DFT results

## Be2Pd [P-62m]
r2SCAN results
magnetic moment: 0.00 μB/atom

## PaSn4(112) surface [I4/m]
r2SCAN results
surface energy: 0.68 J/m2

## O5VW [P-1]
r²SCAN+U results
shear modulus: 78 GPa
Young's modulus: 194 GPa

## platinous iodide [Pnnm]
HSE06 results
calculated band gap: 2.10 eV

## HfSnO3 [R-3]
r2SCAN results
density: 6.36 g/cm³
energy above competing phases: 119 meV/atom
cohesive energy: 6.35 eV/atom

## SrAl5Si [P4/mmm]
r2SCAN results
density: 2.81 g/cm³
energy above competing phases: 318 meV/atom
cohesive energy: 3.40 eV/atom
states at Fermi level: 0.39 per eV per atom

## B2Co2Ho [I4/mmm]
r2SCAN results
phonon-limited resistivity at 300 K along the best direction in r2SCAN: 9.23 μΩ cm
ratio of the highest to the lowest resistivity by direction in r2SCAN: 1.58
phonon-limited resistivity at 77 K by Ziman's formula in r2SCAN: 1.27 μΩ cm
rise of the phonon-limited resistivity with temperature at 300 K: 0.433 % per K
Drude lifetime of the electrons at 300 K in r2SCAN: 19.9 fs
plasma energy in r2SCAN: 4.48 eV

## Ru8Te19Zn3 [Pmn21]
r²SCAN+rVV10 results
volume: 23.6 Å³/atom

## NaMgN [P4/nmm]
r2SCAN results
density: 2.51 g/cm³
cohesive energy: 2.97 eV/atom

## tungstic oxide [P31m], no spin
r2SCAN results
volume: 15.1 Å³/atom
observed: WO3 (P21/c): volume 13.22 Å³/atom (diffraction)

## Ga2N4SiZn [I-42m], temperature: 300
Boltzmann equation in PET-MAD, on a structure that the potential relaxed and DFT didn't results
share of the lattice thermal conductivity that is tunnelling between modes at 300 K by the Boltzmann equation in a learned potential: 0.21 %
share of the heat-carrying phonons' scattering that is by four-phonon collisions at 300 K by the Boltzmann equation in a learned potential: 3.3 %
free path beyond which half of the heat is carried at 300 K by the Boltzmann equation in a learned potential: 378.8 nm
lattice thermal conductivity along a at 300 K by the Boltzmann equation in a learned potential: 76.39 W/(m K)
lattice thermal conductivity along b at 300 K by the Boltzmann equation in a learned potential: 76.39 W/(m K)
lattice thermal conductivity along c at 300 K by the Boltzmann equation in a learned potential: 69.89 W/(m K)

## Al2Hf3Nb2Zr(012) surface [Pm]
r2SCAN results
surface energy: 1.96 J/m2

## AlF6NOZn [Pnma]
HSE06 results
calculated least direct gap: 4.36 eV

## Cs2CdGeI6 [Fm-3m]
r2SCAN results
volume: 42.5 Å³/atom

## C15 Co2Y(311) surface
r2SCAN results
work function: 3.32 eV

## Al5La9S21 [R3]
r2SCAN results
formation energy: -2.11 eV/atom

## magnesium thioaluminate [R-3m]
r²SCAN+rVV10 results
volume: 20.5 Å³/atom
observed: MgAl2S4 (Pnma): volume 19.10 Å³/atom (diffraction)

## AgIrS2 [R-3m]
r²SCAN, on the structure from HSE06, of the electrons alone, at long wavelengths results
refractive index in r2SCAN: 3.257
birefringence in r2SCAN: 0.110

## Cs2MoRu2Ta3Te6 [Pm]
vdW-DF3-opt2 results
magnetic moment: 0.00 μB/atom

## Mg3Bi2 [I-42d], temperature: 600, bands: hse06, carriers: holes, doping: 19
strained cells' levels (r²SCAN, without spin-orbit coupling) results
holes' deformation potential: 1.6 eV

## B2C12Cs [P6/m]
r2SCAN results
share of the positive part of the expansion at 300 K that modes with a negative Grüneisen parameter cancel, by r2SCAN: 8 %
mean linear thermal expansion at 300 K in the full quasi-harmonic approximation by r2SCAN: 10.7 10⁻⁶/K

## C14 Laves phase DyRe2
r2SCAN results
remark: 4f moments left out
magnetic moment: 0.00 μB/atom

## CoFeSi4(01-12) surface [R-3m]
r2SCAN results
work function: 5.12 eV

## copper(II) niobate [P21/c]
HSE06, on the structure from r²SCAN+U, of the electrons alone, at long wavelengths results
refractive index: 2.263
birefringence: 0.175